{"compound": "(11-20)-oriented MgAu2TiGe2 surface", "space_group": "R3m", "system": "6.4 Å thin film", "method": "PBE", "E_vac − E_CBM [eV]": 4.23}
{"compound": "NbSSe", "system": "substitutional Ta impurity at the Nb site (Ta_{Nb}) in a sheet, in-plane strain εxx = εyy = +1%, 14.3% Ta", "method": "GFN1-xTB (tight binding)", "electronic density of states near the Fermi level (within about 0.4 eV) [states/eV per atom]": 0.920}
{"compound": "(001)-oriented ZnAl2 surface", "space_group": "Immm", "system": "16.9 Å thin film", "method": "PBEsol", "electronic density of states near the Fermi level (within about 0.2 eV) [states/eV per atom]": 0.369}
{"compound": "(101)-oriented KNi2S2 surface", "space_group": "I4/mmm", "system": "11.0 Å thin film", "method": "PBE", "mean distance to the closest neighbouring atom [Å]": 2.416, "slab thickness d between the centres of the outermost atoms [Å]": 10.04, "separation of the closest pair of atoms [Å]": 2.126}
{"compound": "HfZr4C2N3", "space_group": "Cm", "system": "neutral Zr interstitial (Zr_{i}), simulation box of 30 atoms", "method": "PBE", "electronic density of states near the Fermi level (within about 0.4 eV) [states/eV per atom]": 0.281}
{"compound": "GdN", "space_group": "Fm-3m", "method": "PBEsol", "lattice parameter a [Å]": 4.924, "density [g/cm³]": 9.528, "mean distance to the closest neighbouring atom [Å]": 2.462, "separation of the closest pair of atoms [Å]": 2.462, "measured": "a = 4.98 Å, density = 9.1 g/cm³ (cubic, 298 K)"}
{"compound": "(001)-oriented Ni2GeSi surface", "space_group": "P21/m", "system": "11.3 Å thin film", "method": "PBEsol", "vacuum work function [eV]": 4.49}
{"compound": "ZrTaC2", "space_group": "P4/mmm", "system": "neutral Zr-on-Ta antisite (Zr_{Ta}), simulation box of 32 atoms", "method": "PBE", "average displacement of first-nearest-neighbor atoms away from the defect site [Å]": 0.050, "maximum host-atom displacement Δr_max [Å]": 0.056}
{"compound": "BN", "space_group": "P-6m2", "method": "rVV10", "lattice parameter a [Å]": 2.521, "length of lattice vector c [Å]": 6.577, "density [g/cm³]": 2.276, "mean distance to the closest neighbouring atom [Å]": 1.456, "average layer spacing d_avg [Å]": 3.289, "measured": "a = 2.504, c = 6.674 Å (α-BN, graphite type); BN (hexagonal B12): density = 2.25 g/cm³ (X-ray density)"}
{"compound": "NbIrGe", "space_group": "Pnma", "method": "PBE", "volume per atom [Å³/atom]": 15.9, "measured": "volume = 15.52 Å³/atom (diffraction)"}
{"compound": "(001)-oriented RuCu2 surface", "space_group": "I4/mmm", "system": "17.5 Å thin film", "method": "PBE", "vacuum work function [eV]": 4.71}
{"compound": "(110)-oriented Heusler MnNi2Sb surface", "system": "6.3 Å thin film", "method": "r²SCAN", "remark": "doubtful: it includes the strain energy of another functional's geometry", "surface formation energy [J/m^2]": 1.04}
{"compound": "(110)-oriented Co3Ni surface", "space_group": "P4/mmm", "system": "3.4 Å thin film", "method": "PBEsol", "surface formation energy [J/m^2]": 2.79}
{"compound": "VSn2PtS8", "space_group": "P2", "system": "2D sheet, 2-layer slab", "method": "PBE+D3(BJ)", "degree of spin polarisation around EF [%]": 99.16, "maximum site-projected spin moment [μB]": 1.002}
{"compound": "PtPdSi", "space_group": "F-43m", "system": "substitutional Ag impurity at the Pd site (Ag_{Pd}), 1/8 substitution", "method": "MACE-MPA-0 (machine-learned potential)", "substitution energy [eV]": 1.54}
{"compound": "lithium gallium selenide", "space_group": "Pna21", "system": "substitutional I impurity at the Se site (I_{Se}) (site 1 of 2), 1/16 substitution", "method": "PBEsol", "substitution energy [eV]": 1.31}
{"compound": "WMo2CrN4", "space_group": "P3m1", "system": "neutral Mo vacancy (V_{Mo}) (site 2 of 2), simulation box of 32 atoms", "method": "PBEsol", "remark": "doubtful", "electronic density of states near the Fermi level (within about 0.4 eV) [states/eV per atom]": 0.524}
{"compound": "InGa2As3", "space_group": "Cmc21", "system": "(010) surface, 3.5 Å film", "method": "HSE06@PBE", "theoretical E_gap [eV]": 2.33}
{"compound": "(100)-oriented Si2CGe surface", "space_group": "Pmn21", "system": "5.2 Å thin film", "method": "PBE", "surface formation energy [J/m^2]": 1.19}
{"compound": "(110)-oriented zinc-blende indium nitride surface", "system": "7.1 Å thin film", "method": "PBE+D3(BJ)", "remark": "doubtful: it includes the strain energy of another functional's geometry", "surface formation energy [J/m^2]": 1.60}
{"compound": "thallium gallium disulfide", "space_group": "P3m1", "system": "2D sheet, 4-layer slab", "method": "PBE+D3(BJ)", "energy of cleavage [J/m^2]": 0.42}
{"compound": "TiVSi4", "space_group": "P21/m", "method": "r²SCAN", "electronic density of states near the Fermi level (within about 0.4 eV) [states/eV per atom]": 0.439}
{"compound": "Bi2Se3", "space_group": "Pnma", "system": "neutral Se vacancy (site 2 of 3), 40-atom cell", "method": "HSE06@PBE", "theoretical widest band gap in the vicinity of the Fermi level [eV]": 0.511, "theoretical ε(lowest unoccupied) − ε(highest occupied) [eV]": 0.327, "measured": "undoped Bi2Se3 (rhombohedral alpha, R-3m): band gap = 0.35 eV"}
{"compound": "BiNbTe3Se", "space_group": "Pmn21", "method": "PBE+D3(BJ)", "average nearest-neighbor distance for selenium atoms [Å]": 2.610}
{"compound": "Sn3PbS4", "space_group": "Pm-3m", "method": "revPBE", "remark": "doubtful: it includes the strain energy of another functional's geometry", "enthalpy of mixing ΔH_mix from the Fm-3m end members PbS and SnS [meV/atom]": 5.373}
{"compound": "(111)-oriented nickel disilicide surface", "space_group": "Fm-3m", "system": "15.6 Å thin film", "method": "PBEsol", "vacuum work function [eV]": 4.63, "measured": "NiSi2 (Fm-3m): work function = 5.03 eV"}
{"compound": "CuS2", "space_group": "Pa-3", "system": "neutral S vacancy, 24-atom cell, S-rich", "method": "PBE", "defect formation energy [eV]": 0.88}
{"compound": "Cs2MnNiI6", "space_group": "P-3m1", "system": "neutral I vacancy (V_{I}), simulation box of 30 atoms", "method": "B3LYP", "theoretical ε(lowest unoccupied) − ε(highest occupied) [eV]": 0.620, "total spin moment per cell [μB]": 10, "maximum site-projected spin moment [μB]": 4.463}
{"compound": "zinc-blende gallium nitride", "space_group": "F-43m", "system": "neutral Ga vacancy (V_{Ga}), N-rich limit, 32-atom supercell", "method": "r2SCAN+D4", "remark": "doubtful: it includes the strain energy of another functional's geometry", "defect formation energy [eV]": 6.17}
{"compound": "TiVO4", "space_group": "Cmmm", "system": "neutral O interstitial (O_{i}), simulation box of 24 atoms", "method": "LDA", "electronic density of states near the Fermi level (within about 0.4 eV) [states/eV per atom]": 0.253, "degree of spin polarisation around EF [%]": 54.38, "total spin moment per cell [μB]": 2, "maximum site-projected spin moment [μB]": 0.486}
{"compound": "WMoS3Se", "space_group": "Cm", "system": "2D sheet, 2-layer slab", "method": "PBE+D3(BJ)", "harmonic mean of the directional hole effective masses [m₀]": 1.075}
{"compound": "gallium fluoride", "space_group": "Pm-3m", "method": "PBE+D3(BJ)", "average electron effective mass [m₀]": 0.42}